Calculated properties

Calculations on YZnPO [R$\bar{3}$m] with r2SCAN yield an average volume per atom of 16.6 Å3/atom.

In the lab, CuCrO2 (R-3m) shows a volume of 10.91 Å³/atom (diffraction). Calculations on delafossite cuprous chromite with PBE+U yield an average volume per atom of 11.4 Å3/atom.